First-principles data

Li2AlGaTe4 [I-4] by PET-OMAD-S (machine-learned potential) -> transverse acoustic velocity v_T in polycrystalline form 1.566 km s⁻¹, Debye temperature Θ_D from the average sound velocity 169.5 K
NaTl-type LiGa by BLYP -> V/N 16.3 Å³/atom [lab value: volume = 14.54 Å³/atom (diffraction)]
Ti2InC [P63/mmc], -1% biaxial strain in the (0001) plane by r²SCAN -> D(E) averaged from about 0.2 eV below to about 0.2 eV above E_F 0.290 states/eV per atom, elastic strain energy 3.358 meV per atom, mean in-plane stress (negative in compression) -3.647 GPa
alpha-AlH₃, +2% biaxial strain in the (10-10) plane by MACE-MPA-0 (machine-learned potential) -> V/N 9.3 Å³/atom [lab value: unstrained AlH3 (Pnnm): volume = 9.52 Å³/atom (293 K, diffraction)]